First-principles data

cadmium(II) selenide in P6_3/mmc, No. 194 by PBEsol -> E_form -0.43 eV atom⁻¹ [lab value: CdSe (P63mc): formation enthalpy = -136.4 kJ/mol]
TaRhCo2 in P4/mmm, No. 123 by r²SCAN -> E_form -0.24 eV atom⁻¹
GaCu2 in I4/mmm by r²SCAN -> E_form -0.07 eV atom⁻¹
shandite-type Ni3Sn2S2 by LDA (remark: doubtful: it includes the strain energy of another functional's geometry) -> E_form -0.50 eV atom⁻¹
α-CsHF2 in I4/mcm by PBEsol -> E_form -2.33 eV atom⁻¹ [lab value: formation enthalpy = -904.2 kJ/mol (298 K)]
TiAgCuAl in P4mm, No. 99 by SevenNet-0 (machine-learned potential) (remark: doubtful: it relaxed to a cell whose proportions differ from the given one's by over 8%) -> E_form -0.21 eV atom⁻¹
A-type scandium sesquioxide by r²SCAN (remark: doubtful: it includes the strain energy of another functional's geometry) -> E_form -3.76 eV atom⁻¹ [lab value: Sc2O3 (Ia-3): formation enthalpy = -1908 kJ/mol]
Li8SeS3 in Pm-3m, No. 221 by r²SCAN -> E_form -1.48 eV atom⁻¹
Y4P3S in Pm-3m, No. 221 by LDA -> E_form -1.93 eV atom⁻¹
AlZrCN in R3m by PBEsol -> E_form -0.84 eV atom⁻¹
HfMoSi in P3m1, No. 156 by LDA -> E_form -0.14 eV atom⁻¹
tetragonal platinous sulfide by r²SCAN -> E_form -0.55 eV atom⁻¹ [lab value: formation enthalpy = -81.6 kJ/mol (cooperite)]
Ba3Sr5 in I4/mmm, No. 139 by AM05 (remark: doubtful: it relaxed to a cell whose proportions differ from the given one's by over 8%) -> E_form 0.05 eV atom⁻¹
LiGa2Sn in Fm-3m, No. 225 by rev-vdW-DF2 -> E_form -0.06 eV atom⁻¹
Sr2ZnP2 in I4/mmm by r²SCAN (remark: doubtful) -> E_form -1.03 eV atom⁻¹
SnZnSe2 in P-4m2, No. 115 by PET-MAD-S 1.6 (machine-learned potential) -> E_form -0.40 eV atom⁻¹
dibarium nitride in R-3m, No. 166 by WC (remark: doubtful: it includes the strain energy of another functional's geometry) -> E_form -0.70 eV atom⁻¹
C15 LaPt2 by r²SCAN -> E_form -1.16 eV atom⁻¹
K2HgO2 in I4/mmm, No. 139 by r²SCAN -> E_form -1.20 eV atom⁻¹
Mg4Ag4Sb3As in P-43m, No. 215 by PET-OMAD-S (machine-learned potential) -> E_form -0.24 eV atom⁻¹
InB3P4 in I-42m by LDA -> E_form -0.11 eV atom⁻¹
Rb4Cl3F in Pm-3m, No. 221 by PBEsol -> E_form -2.10 eV atom⁻¹
TaWSi4 in Cmmm, No. 65 by PET-OMat-S (machine-learned potential) -> E_form -0.35 eV atom⁻¹
Pd2AuSbSn in P3m1, No. 156 by r2SCAN+SOC (remark: doubtful: it includes the strain energy of another functional's geometry) -> E_form -0.28 eV atom⁻¹
CsSn in Cmcm, No. 63 by LDA -> E_form -0.27 eV atom⁻¹
ZnPt in Pm-3m by revPBE -> E_form -0.50 eV atom⁻¹
B2 HfRu by PBEsol -> E_form -0.76 eV atom⁻¹ [lab value: formation enthalpy = -183.6 kJ/mol, or -0.9514 eV/atom (calorimetry)]
tantalum(III) nitride in P-62m, No. 189 by MACE-MPA-0 (machine-learned potential) -> E_form -1.04 eV atom⁻¹ [lab value: TaN (phase not stated): formation enthalpy = -251 kJ/mol (single crystal, 298 K)]
RuWN in P4/nmm, No. 129 by r²SCAN -> E_form -0.07 eV atom⁻¹
CaRh2P2 in I4/mmm by LDA -> E_form -1.08 eV atom⁻¹
L12 Pt3Sc in Pm-3m by PET-OMAD-S (machine-learned potential) -> E_form -1.05 eV atom⁻¹ [lab value: formation enthalpy = -380 kJ/mol]
CuTaW2 in P4mm, No. 99 by optB88-vdW -> E_form 0.15 eV atom⁻¹